DFT results

Calculations on chalcopyrite AgAlSe2 (I-42d) (at 1 GPa) with r²SCAN yield a lattice constant a of 5.975 Å, a unit-cell edge length c of 10.85 Å, a density of 5.019 g/cm³, a mean nearest-neighbour (NN) spacing of 2.452 Å, a shortest center-to-vertex distance in the Se coordination polyhedron of 2.387 Å and a longest Se–X distance (X = first-shell neighbor) of 2.647 Å. As measured, AgAlSe2 (I-42d) at ambient pressure has a = 5.95, c = 10.71 Å (experiment). As measured, AgAlSe2 (chalcopyrite, I-42d) at ambient pressure has a density of 5.07 g/cm³ (X-ray).
Calculations on Sr2AlO4 (No. 139) with r²SCAN yield a lattice constant a of 3.782 Å, a unit-cell edge length c of 12.54 Å, a density of 4.929 g/cm³ and a mean nearest-neighbour (NN) spacing of 2.087 Å.
Calculations on Mg2Pd3Sn2 (No. 160) with r²SCAN yield a lattice constant a of 4.514 Å, a unit-cell edge length c of 21.90 Å, a density of 7.801 g/cm³ and a mean nearest-neighbour (NN) spacing of 2.725 Å.
Calculations on TaRh2B4 (No. 71) ([001] axis strained uniaxially by +0.75%) with r²SCAN yield a lattice constant a of 3.123 Å, a lattice parameter b of 3.269 Å, a unit-cell edge length c of 13.01 Å, a density of 10.75 g/cm³, a mean nearest-neighbour (NN) spacing of 2.025 Å and a shortest center-to-vertex distance in the B coordination polyhedron of 1.819 Å.
Calculations on 1T-TaSe2 ([1-100] axis strained uniaxially by +1%) with r2SCAN+D3(BJ) yield a lattice constant a of 3.506 Å, a unit-cell edge length c of 6.266 Å, a density of 8.485 g/cm³, a mean nearest-neighbour (NN) spacing of 2.591 Å, a shortest center-to-vertex distance in the Ta coordination polyhedron of 2.591 Å and a longest Ta–X distance (X = first-shell neighbor) of 2.596 Å. In the lab, unstrained TaSe2 (1T, P-3m1) shows a density of 8.569 g/cm³. In the lab, unstrained TaSe2 (CdI2 type, P-3m1) shows a = 3.48 Å.
With r²SCAN, we obtain for In3Ga2AlAs6 (No. 21) a lattice constant a of 5.874 Å, a lattice parameter b of 17.62 Å, a unit-cell edge length c of 5.917 Å, a density of 5.209 g/cm³ and a mean nearest-neighbour (NN) spacing of 2.516 Å.
With r²SCAN, we obtain for WMo2 (No. 63) a lattice constant a of 4.467 Å, a lattice parameter b of 13.39 Å, a unit-cell edge length c of 3.154 Å, a density of 13.22 g/cm³ and a mean nearest-neighbour (NN) spacing of 2.732 Å.
Calculations on Hf4SnPbAs6 (No. 121) with PBEsol yield a lattice constant a of 5.408 Å, a unit-cell edge length c of 16.37 Å, a density of 10.33 g/cm³, a mean nearest-neighbour (NN) spacing of 2.751 Å, a shortest center-to-vertex distance in the Sn coordination polyhedron of 2.704 Å and a longest Sn–X distance (X = first-shell neighbor) of 2.987 Å.
With PBEsol, we obtain for MgZn3O4 (Cmcm) a lattice constant a of 7.796 Å, a lattice parameter b of 7.797 Å, a unit-cell edge length c of 6.497 Å, a density of 4.784 g/cm³ and a mean nearest-neighbour (NN) spacing of 1.939 Å.
With r²SCAN, we obtain for Cd2OSe (No. 156) (at 1 gigapascals) a lattice constant a of 3.904 Å, a unit-cell edge length c of 6.543 Å, a density of 6.148 g/cm³ and a mean nearest-neighbour (NN) spacing of 2.303 Å.
Calculations on ZrZnInAl (No. 47) with r²SCAN yield a lattice constant a of 4.131 Å, a lattice parameter b of 4.171 Å, a unit-cell edge length c of 4.257 Å, a density of 6.755 g/cm³ and a mean nearest-neighbour (NN) spacing of 2.935 Å.
With r²SCAN, we obtain for RbKSb2S4 (No. 5) a lattice constant a of 8.992 Å, a lattice parameter b of 9.520 Å, a unit-cell edge length c of 6.902 Å, a density of 3.264 g/cm³, a mean nearest-neighbour (NN) spacing of 2.653 Å and a conventional unit-cell parameter β of 121.3 °.
Calculations on Zr2CuPdAl2 (No. 12) with r²SCAN yield a lattice constant a of 8.934 Å, a lattice parameter b of 5.276 Å, a unit-cell edge length c of 5.248 Å, a density of 6.724 g/cm³, a mean nearest-neighbour (NN) spacing of 2.736 Å and a conventional unit-cell parameter β of 125.8 °.
Calculations on CaLaZnNbO6 (No. 1) with PBEsol yield a lattice constant a of 5.556 Å, a lattice parameter b of 5.579 Å, a unit-cell edge length c of 5.580 Å, a density of 5.859 g/cm³ and a mean nearest-neighbour (NN) spacing of 2.053 Å.
Calculations on GaAl3N2P2 (No. 6) ([001] axis strained uniaxially by +4.5%) with r²SCAN yield a lattice constant a of 5.610 Å, a lattice parameter b of 3.429 Å, a unit-cell edge length c of 6.329 Å, a density of 3.282 g/cm³, a mean nearest-neighbour (NN) spacing of 2.044 Å and a shortest center-to-vertex distance in the P coordination polyhedron of 2.294 Å.
With HSE06, we obtain for Ca4PbTe5 (No. 139) a lattice constant a of 4.533 Å, a unit-cell edge length c of 32.09 Å, a density of 5.064 g/cm³, a mean nearest-neighbour (NN) spacing of 3.191 Å, a shortest center-to-vertex distance in the Ca coordination polyhedron of 3.180 Å and a longest Ca–X distance (X = first-shell neighbor) of 3.225 Å.
With HSE06+D3, we obtain for HfZrS2Se2 (Cm) a lattice constant a of 13.90 Å, a lattice parameter b of 3.698 Å, a unit-cell edge length c of 6.399 Å, a density of 5.586 g/cm³, a mean nearest-neighbour (NN) spacing of 2.578 Å and a conventional unit-cell parameter β of 117.3 °.
With r²SCAN, we obtain for TaRh2 (No. 63) ((010)-plane biaxial strain: -2.4%) a lattice constant a of 3.710 Å, a lattice parameter b of 12.37 Å, a unit-cell edge length c of 3.838 Å, a density of 14.59 g/cm³, a mean nearest-neighbour (NN) spacing of 2.647 Å and a shortest center-to-vertex distance in the Ta coordination polyhedron of 2.631 Å.
With r²SCAN, we obtain for Ca5Se4Te (No. 87) ((001)-plane biaxial strain: -3%) a lattice constant a of 9.239 Å, a unit-cell edge length c of 6.107 Å, a density of 4.102 g/cm³, a mean nearest-neighbour (NN) spacing of 2.871 Å, a shortest center-to-vertex distance in the Te coordination polyhedron of 3.026 Å and a longest Te–X distance (X = first-shell neighbor) of 3.054 Å.
With PBEsol, we obtain for CsCl-type ScRh a lattice constant a of 3.187 Å, a density of 7.583 g/cm³, a mean nearest-neighbour (NN) spacing of 2.760 Å and an average distance between Rh and its 8 nearest neighbours of 2.760 Å. Measurements on ScRh (Pm-3m) find a = 3.206 Å (experimental lattice constant quoted from earlier work).
Calculations on LaCo2B2 (No. 139) with r²SCAN yield a lattice constant a of 3.580 Å, a unit-cell edge length c of 10.28 Å, a density of 7.013 g/cm³, a mean nearest-neighbour (NN) spacing of 2.193 Å, a shortest center-to-vertex distance in the La coordination polyhedron of 3.072 Å and a longest La–X distance (X = first-shell neighbor) of 3.580 Å. Measurements on it find a = 3.61, c = 10.2 Å (polycrystal, powder X-ray diffraction).
With r²SCAN, we obtain for Ba2NF (R-3m) a lattice constant a of 3.994 Å, a unit-cell edge length c of 19.92 Å, a density of 5.569 g/cm³ and a mean nearest-neighbour (NN) spacing of 2.799 Å.
Calculations on orthorhombic VIr ([100] axis strained uniaxially by -1%) with r²SCAN yield a lattice constant a of 5.686 Å, a lattice parameter b of 6.761 Å, a unit-cell edge length c of 2.815 Å, a density of 14.92 g/cm³, a mean nearest-neighbour (NN) spacing of 2.479 Å and a shortest center-to-vertex distance in the Ir coordination polyhedron of 2.641 Å. In the lab, VIr (Cmmm) shows a = 5.791, b = 6.756, c = 2.796 Å (diffraction, on the paper's own axes).
With r²SCAN, we obtain for V2CGe (No. 194) (at 6 gigapascals) a lattice constant a of 2.971 Å, a unit-cell edge length c of 11.94 Å, a density of 6.788 g/cm³, a mean nearest-neighbour (NN) spacing of 2.159 Å, a shortest center-to-vertex distance in the Ge coordination polyhedron of 2.572 Å and a longest Ge–X distance (X = first-shell neighbor) of 2.572 Å. As measured, V2CGe (Cr2AlC type, P63/mmc) at ambient pressure has a = 3.001, c = 12.25 Å. As measured, V2CGe (P63/mmc) at ambient pressure has a density of 6.49 g/cm³ (theoretical density from lattice parameters).